| compound | space group | case | experiment | functional | calculated VBM–CBM gap [eV] |
|---|---|---|---|---|---|
| MgHg₂ZnTe₄ (magnesium mercury zinc telluride) | No. 160 | - | - | LDA | 0.00 |
| MgCaNi₂P₂ (magnesium calcium nickel phosphide) | No. 164 | - | - | HSEsol | 0.00 |
| hexagonal FeGe | No. 191 | uniaxial strain ∥ [11̄00]: -3.6%, transverse dimensions constant | unstrained FeGe (hexagonal kagome (CoSn type), P6/mmm): band gap = 0 eV (metallic, no gap) | r2SCAN | 0.00 |
| O8 P1 V1 Y2 | No. 119 | - | - | GW (G0W0@r2SCAN) | 5.74 |
| Ba₂Zn₃ intermetallic | No. 71 | cell parameters taken from Ca₂Zn₃ | - | LDA | 0.00 |
| InAuI2 | C2/m | +0.5% uniaxial strain along [100] | - | TPSS | 0.53 |
| ZnAl6SiN8 | P-42m | on the lattice of ZnGa6SiN8 | - | HISS+SOC | 4.37 |
| CdMgS2 | Pmn21 | -2.4% uniaxial strain along [001] | - | r2SCANh | 3.14 |
| 8H-ZnS | - | - | band gap = 3.83 eV (8H) | HSE06 | 3.41 |
| BeZn2SeS2 | P3m1 | - | - | PBEsol | 2.03 |
| Ni₃Sn intermetallic | No. 194 | uniaxial strain ε = -1.2% along [11̄00] | unstrained Ni3Sn (P63/mmc): band gap = 0 eV (a metal, no gap) | r2SCAN | 0.00 |
| H1 In1 S1 | No. 187 | cell parameters taken from ScSH | - | PBEsol | 0.00 |